| Crystal | Space group | Theory | Remark | Top optical phonon [cm⁻¹] | expt. |
|---|---|---|---|---|---|
| NaLi2(NO3)3 | C2/c, No. 15 | r²SCAN | without LO-TO splitting | 1456 | - |
| akimotoite (MgSiO3) | R-3, No. 148 | HSE06 | without LO-TO splitting | 804 | highest zone-centre phonon = 802 cm⁻¹ (powder, 293 K, Raman spectroscopy) |
| Ra2LaI4Br3 | P21, No. 4 | r2SCAN+rVV10 | without LO-TO splitting | 142 | - |
| BeAl2O4 | R32, No. 155 | r²SCAN | without LO-TO splitting | 1064 | - |
| CsBaLaF6 | I4mm, No. 107 | r²SCAN | without LO-TO splitting | 369 | - |
| K3Ta3O6(BO3)2 | P-62m, No. 189 | r²SCAN | without LO-TO splitting | 1338 | - |
| TlLaO2 | R-3m, No. 166 | HSE06 | without LO-TO splitting | 421 | - |
| SiOS | Cmc21 | r2SCAN+rVV10 | without LO-TO splitting | 1112 | - |
| BiThO2(IO4) | Pc, No. 7 | r2SCAN+D4 | without LO-TO splitting | 723 | - |
| K2PbF6 | P31c, No. 159 | r²SCAN | without LO-TO splitting | 505 | - |
| natrite (Na2CO3) | - | HSE06 | without LO-TO splitting | 1492 | Na2CO3 (C2/m): highest zone-centre phonon = 1425 cm⁻¹ (film, 80 K, infrared absorption) |
| InSb(P2O7)2 | Pna21, No. 33 | r2SCAN+rVV10 | without LO-TO splitting | 1299 | - |
| K2Li2Be3F10 | P2/c, No. 13 | r2SCAN+rVV10 | without LO-TO splitting | 980 | - |
| rhombohedral MoS2 | - | r2SCAN+rVV10 | without LO-TO splitting | 469 | MoS2 (P63/mmc): highest zone-centre phonon = 470 cm⁻¹ (300 K, infrared reflectivity) |
| stibiocolumbite (NbSbO4) | - | r²SCAN | without LO-TO splitting | 899 | - |
| Cs2Cd(SeO3)2 | R-3m, No. 166 | HSE06 | without LO-TO splitting | 830 | - |
| Sr(SCN)2 | C2/m, No. 12 | r²SCAN | without LO-TO splitting | 2105 | - |
| calcite (CaCO3) | - | HSE06 | without LO-TO splitting | 1485 | CaCO3 (calcite, R-3c): highest zone-centre phonon = 1440 cm⁻¹ (powder, film, micro-Raman) |
| RbVTeO6 | P21, No. 4 | r²SCAN | without LO-TO splitting | 970 | - |
| Hf5O7F6 | Pmma | HSE06 | without LO-TO splitting | 896 | - |
| Zr(SeO3)2 | P21, No. 4 | r²SCAN | without LO-TO splitting | 920 | - |
| TlSbS2 | C2/c | r2SCAN+rVV10 | without LO-TO splitting | 327 | - |
| Hg(OH)F | Pmn21, No. 31 | r2SCAN+rVV10 | without LO-TO splitting | 3365 | - |
| double perovskite Cs2NaBiF6 | - | r²SCAN | without LO-TO splitting | 452 | - |
| KBF4 | F-43m | r²SCAN | without LO-TO splitting | 1073 | - |
| K3NaV2O7 | C2/m, No. 12 | r2SCAN+rVV10 | without LO-TO splitting | 923 | - |
| LiPaN2 | I41/amd, No. 141 | r²SCAN | without LO-TO splitting | 522 | - |
| zinc-blende Ge0.5Si0.5 | - | r2SCAN+rVV10 | without LO-TO splitting | 418 | Ge0.5Si0.5 (diamond-type random alloy, Fd-3m): highest zone-centre phonon = 490 cm⁻¹ (film, 300 K, Raman scattering) |
| ZnSc2O4 | Fd-3m, No. 227 | r²SCAN | without LO-TO splitting | 633 | - |
| Y2HfO5 | Cmcm, No. 63 | HSE06 | without LO-TO splitting | 719 | - |
| Ba2MgF6 | P-3m1, No. 164 | r²SCAN | without LO-TO splitting | 454 | - |
| Li2Nd2Ti3O10 | P21/c, No. 14 | r²SCAN | without LO-TO splitting | 865 | - |